DFT results

According to DFT-PBEsol, fluorite cadmium(II) fluoride (space group #225) has a crystal density of 6.369 g cm⁻³, an average nearest-neighbour interatomic distance of 2.335 Å, an a of 5.393 Å and a Cd-site bond length averaged over the 8 nearest neighbours of 2.335 Å. Experiment gives CdF2 (Fm-3m) a density of 6.3 g/cm³ (298 K) and a = 5.4 Å (fluorite, 298 K).

According to PET-OMAD-S (machine-learned potential), Li2SiO3 (space group Cmc21) has a cell volume per atom of 10 Å3/atom. Measurements on Li2SiO3 (Cmc21) find a volume of 9.83 Å³/atom (298 K, diffraction).

According to DFT-PBE, HgF2 (space group Fm-3m) (at 6 GPa) has a cell volume per atom of 14 Å3/atom. Measurements on HgF2 (Fm-3m) at ambient pressure find a volume of 14.17 Å³/atom (diffraction).

According to DFT-PBEsol, Sr3CaZn2N4 (space group #38) has a Voigt–Reuss–Hill shear modulus of 38.73 GPa, a Young's modulus E in the Hill approximation of 99.08 GPa, a highest phonon frequency at q = 0 for the cell used in the calculation of 679.3 cm^-1, a mixing energy relative to Ca2ZnN2 and Sr2ZnN2 in the I4/mmm structure of 19.21 meV/atom, a Poisson's ratio (Voigt–Reuss–Hill average) of 0.279 and a longitudinal sound speed in the polycrystalline material of 5.284 km s⁻¹.

At the DFT-PBE level, hexagonal titanium diboride shows a N(E) within ~0.4 eV of EF of 0.135 states/eV per atom, a Voigt–Reuss–Hill shear modulus of 258.1 GPa, a Young's modulus E in the Hill approximation of 577.7 GPa, a C11 of 651.6 GPa, a C12 of 66.14 GPa and a C13 of 102.5 GPa. When TiB2 (P6/mmm) is measured, the shear modulus is 241 GPa (ceramic, ultrasonic velocity), the Young's modulus is 570 GPa (ceramic, hot-pressed), the C11 is 690 GPa (single crystal), the C12 is 49 GPa (by resonant ultrasound spectroscopy, on a single crystal) and the C13 is 93 GPa (single crystal, dynamic resonance).

At the DFT-PBEsol level, cubic KTO (at 10 GPa) shows an electron effective mass of 0.37 m₀. Measurements on KTaO3 (perovskite, Pm-3m) at ambient pressure find an electron mass of 0.8 m_e (density-of-states, Seebeck coefficient).

At the PET-OMat-S (machine-learned potential) level, tetragonal diplatinum silicide (at 6 GPa) shows a cell volume per atom of 15 Å3/atom. When Pt2Si (I4/mmm) at ambient pressure is measured, the volume is 15.49 Å³/atom (diffraction).

According to DFT-PBEsol, distrontium silicide (Sr2Si) (space group #62) has a Debye temperature from elastic constants of 238.1 K.